monoclinic LiVS2 (C2/m) by r²SCAN+rVV10 with independent particles and HSE06's gap, where absorption reaches 1 per μm (remark: by direct transitions alone, 0.19 eV above the indirect gap) => photon energy at which the absorption coefficient reaches 1 μm⁻¹ 1.94 eV
beta-Si3N4 by HSE06 => a-axis lattice thermal conductivity at 300 K (BTE, HSE06) 137.84 W/m-K, lattice thermal conductivity κb at 300 K from HSE06 BTE calculations 137.84 W/m-K, lattice part of the thermal conductivity parallel to c at 300 K (Boltzmann transport theory, HSE06 hybrid DFT) 325.13 W/m-K, MFP below which phonons contribute 50% of κ_lat at 300 K (HSE06, BTE) 239.4 nm, HSE06-BTE average κ_lat at 300 K with no isotope scattering 210.81 W/m-K, 4-phonon scattering normalised by total scattering for heat-transporting modes at 300 K (phonon Boltzmann equation, HSE06 hybrid DFT) 1.9 %; vs observed: thermal conductivity = 69 W/(m K) (in the basal plane, 300 K), thermal conductivity = 180 W/(m K) (β, along c, individual grain in sintered ceramic, thermoreflectance microscopy)
pyrochlore NiF3 by r2SCAN => calculated density 3.24 g/cc, ΔE vs. competing phases 31 meV atom⁻¹, atomisation energy per atom 3.74 eV atom⁻¹, density of states at the Fermi level 0.09 per eV per atom
raspite (PbWO4) by r2SCAN => ΔHf -2.08 eV atom⁻¹; vs observed: PbWO4 (stolzite, I41/a): formation enthalpy = -268.1 kcal/mol
MgNiMnF6 (Pmn21), temperature: 300 by r²SCAN+U (remark: without scattering by spins) => lattice thermal conductivity along the most conductive direction at 300 K (BTE, r2SCAN+U) 11.28 W/m-K, average lattice thermal conductivity of the isotopically pure crystal at 300 K (BTE, r2SCAN+U) 7.41 W/m-K, κL along a at 300 K (BTE, r2SCAN+U) 11.28 W/m-K, lattice contribution to the thermal conductivity along b at 300 K (Peierls–Boltzmann equation, r2SCAN with a Hubbard U correction) 6.05 W/m-K, c-axis lattice thermal conductivity at 300 K from the Boltzmann transport equation with r2SCAN+U 4.81 W/m-K
orthorhombic ZnBe3Te4(010) slab (Pmn2_1) by r2SCAN => specific surface energy 0.37 J m-2
cubic Ba2HgTeO6 (Fm-3m) by r²SCAN+rVV10 => cell volume per atom 15.0 Å3/atom
hexagonal PbSb (P6_3/mmc) by LDA => cell volume per atom 30.1 Å3/atom
monoclinic InTi2O5 (C2/m) by Meep, on r²SCAN with the gap of HSE06 => 248 nm extinction ratio as a wire-grid polarizer 33.6 dB, TM transmittance of the wire-grid polarizer at 248 nm 43 %
rhombohedral Rb6BaBi7O21 (R-3) by r2SCAN => shear modulus 84 GPa, Young's modulus 201 GPa
triclinic K7Ba5Cu7O12 (P-1) by r²SCAN+U => cell volume per atom 19.7 Å3/atom
tetragonal Pd6PbSn(113) slab (P4/mmm) by r2SCAN => work function Φ 4.50 eV
Pd3S2 (R32), spin-orbit: if heavy by phonons alone in r²SCAN, at 300 K => resistivity due to phonon scattering at 300 K, calculated with the r2SCAN functional and any correction for spin-orbit interaction 33.39 μΩ cm, electron MFP at 300 K (r²SCAN, incl. SOC correction if any) 7.1 nm
hexagonal NiPdSi (P-62m) by r2SCAN => shear modulus 71 GPa, Young's modulus 191 GPa
orthorhombic Ca2TaNbO4F2 (Pbcm) by r2SCAN => total magnetic moment per atom 0.00 μB per atom
monoclinic NiCrO2 (P2_1/m), double counting: fixed, bands: r2scan, kelvin: 600 by r²SCAN+DMFT at 600 K with a fixed double counting => relative change in resistivity for a tenfold reduction in the assumed scattering rate 17 %, paramagnetic-state power factor at 600 K from dynamical mean-field theory 4.7 μW/(cm K²), κe(600 K) from paramagnetic DMFT 1.9 W/m-K
rhombohedral NaGaSi3As2 (R3m) by HSE06 => theoretical bandgap energy 0.22 eV
half-Heusler LuNiBi(210) slab (F-43m), no spin by r2SCAN => specific surface energy 1.35 J m-2
hexagonal CrTc2C2 (P6_3/mmc) by PBEsol => B0 365 GPa
ReAl2 (P6222) by r2SCAN => cell volume per atom 14.3 Å3/atom
Co2NiB (Pnma) by r2SCAN => calculated density 8.40 g/cc, ΔE vs. competing phases 41 meV atom⁻¹, atomisation energy per atom 5.21 eV atom⁻¹, density of states at the Fermi level 0.81 per eV per atom
trigonal LiMg6CoTa4O18 (P3) by r²SCAN+rVV10 => cell volume per atom 10.4 Å3/atom
tetragonal CsGa2Al2Sb3Te2 (P-4m2) by HSE06 => theoretical direct gap Eg^dir 1.40 eV
tetragonal K2NaAlH2F4 (I4/mmm) by r²SCAN+rVV10 => B0 48 GPa